When BrI2Li3 (No. 44) is calculated with evGW0@r2SCAN, the calculated band gap is 6.86 eV.
When BaSI (C2/m) is calculated with r2SCAN+SOC, the volume is 37.2 Å³ per atom.
When 3R-silver aluminate (biaxial ε∥ = +1.5%, (10-10) plane) is calculated with r²SCAN, the strain normal to the (10-10) plane is -0.713 %.
We ran MACE-MPA-0 (machine-learned potential) on Ca4Mg4Sn3Ge (I4mm) and found that its shear modulus (Hill average) is 25.05 GPa, its Young's modulus (Hill average) is 62.55 GPa, its highest zone-centre vibration of the computed cell is 258.0 cm⁻¹, its energy of mixing from CaMgSn and CaMgGe in the P4/nmm structure is 8.754 meV/atom, its Poisson's ratio (Hill average) is 0.248 and its longitudinal speed of sound in a polycrystal is 4.568 km/s.
When Cd3O8Zn5 (No. 156) is calculated with r²SCAN, the energy of formation is -1.41 eV per atom.
We ran MGGAC on RhRu (No. 141) and found that its density of states within about 0.2 eV of the Fermi level is 1.192 states/eV per atom and its mean Fermi velocity is 5.067 10⁵ m/s.
When Al2NiS4 (No. 12) is calculated with rVV10, the density is 2.885 g/cm³, the mean distance to the nearest neighbour is 2.268 Å, the lattice constant a is 6.328 Å, the lattice constant b is 3.651 Å, the lattice constant c is 12.00 Å and the β of the conventional cell is 90.03 °.
When Mo2TiTe6 (C2/m) is calculated with BEEF-vdW, the energy of formation is -0.32 eV per atom.
When In4NAs3 (Pmm2) is calculated with MS1, the density of states within about 0.2 eV of the Fermi level is 0.036 states/eV per atom.
We ran r²SCAN on BIn2Ir2 (No. 71) (at a pressure of 1.5 GPa) and found that its longest distance from Ir to its first shell of neighbours is 2.118 Å and its change in volume is -0.910 %.
We ran r²SCAN on AlCuMgTe4Zn (No. 82) and found that its static permittivity is 9.4.
When GeO8SiSn2 (No. 35) is calculated with GGA-PBEsol, the calculated band gap is 1.46 eV.
When CuHf2Ir (No. 225) (lattice parameters set to Hf2FeCu values) is calculated with GGA-PBEsol (remark: without LO-TO splitting), the top optical phonon is 171 cm⁻¹.
When Be4Pb2S3Se3 (No. 156) is calculated with PBEsol+D3(BJ) (remark: doubtful: it includes the strain energy of another functional's geometry), the energy of formation is -0.60 eV per atom.
When Cs2O6TeTi (No. 225) is calculated with mBJ, the onset of strong absorption (10 per μm) is 2.558 eV, the reflectance at 589 nm is 22.66 %, the refractive index at 589 nm is 2.803, the extinction coefficient at 589 nm is 0.185, the refractive index at 193 nm is 1.838 and the extinction coefficient at 193 nm is 0.934.
We ran LDA on In2AlGaTe4 (P1) and found that its energy of formation is -0.27 eV per atom.
We ran MS2 on La3Zn2Sn2 (Immm) and found that its density of states within about 0.4 eV of the Fermi level is 0.848 states/eV per atom.
When LaMo5 (No. 123) is calculated with HSE, the lowest optical phonon at the zone centre (negative if imaginary) is 55.71 cm⁻¹.
When Ge2Si2Sn (No. 8) is calculated with GFN1-xTB (tight binding), the volume is 24.6 Å³ per atom.
We ran AM05 on Cu5Sn (No. 5) and found that its volume is 12.9 Å³ per atom.
When nitrogen (No. 20) (at a pressure of 1 GPa) is calculated with vdW-DF3-opt1 (remark: without LO-TO splitting), the top optical phonon is 2372 cm⁻¹. In experiments on N2 (Pa-3) at ambient pressure, the highest zone-centre phonon is 2328 cm⁻¹ (Raman).
We ran G0W0+BSE on O11Sc2Si4 (No. 2) (lattice parameters set to Al2Si4O11 values) and found that its binding energy of the lowest direct exciton is 1.889 eV, its energy of the lowest bright exciton is 5.891 eV and its refractive index at 589 nm with excitons is 1.641.
When wurtzite-kesterite copper zinc silicon sulfide (+2.4% biaxial (100) strain at constant perpendicular cell length) is calculated with r²SCAN, the static permittivity is 9.2.
We ran HSE on ScNaO2 (R-3m) and found that its volume is 14.2 Å³ per atom.
When zirconium monosulfide (No. 129) is calculated with rSCAN, the volume is 17.9 Å³ per atom. In the lab, ZrS (P4/nmm) shows a volume of 19.88 Å³/atom (diffraction).
We ran GGA-PBEsol on ZrVSn (P4/nmm) and found that its calculated band gap is 0.00 eV.
We ran BEEF-vdW on In4TiZn2Zr5 (No. 139) and found that its density of states within about 0.4 eV of the Fermi level is 0.824 states/eV per atom and its energy of mixing from Zr3ZnIn2 and Ti3ZnIn2 in the P4/mmm structure is 6.125 meV/atom.
When Hf2TaZr (No. 225) is calculated with PET-OMAD-S (machine-learned potential), the energy of formation is 0.14 eV per atom.
We ran AM05 on AlInSi2O7 (C2) and found that its energy of mixing from In2Si2O7 and Al2Si2O7 in the C2/m structure is -7.838 meV/atom.
When AlPS2Se2 (No. 1) is calculated with r²SCAN, the energy of formation is -0.59 eV per atom.
When Ba3Cu6Mg2Zn (No. 12) is calculated with PET-OMAD-S (machine-learned potential), the shear modulus (Hill average) is 14.42 GPa, the Young's modulus (Hill average) is 38.41 GPa, the highest zone-centre vibration of the computed cell is 288.5 cm⁻¹, the energy of mixing from BaMgCu2 and BaZnCu2 in the R-3m structure is 4.075 meV/atom, the Poisson's ratio (Hill average) is 0.332 and the longitudinal speed of sound in a polycrystal is 3.265 km/s.
We ran rVV10 on InPbTe (No. 166) and found that its density of states within about 0.2 eV of the Fermi level is 0.244 states/eV per atom, its shear modulus (Hill average) is 7.81 GPa, its Young's modulus (Hill average) is 21.13 GPa, its elastic constant C11 is 32.78 GPa, its elastic constant C12 is 17.38 GPa and its elastic constant C13 is 19.37 GPa.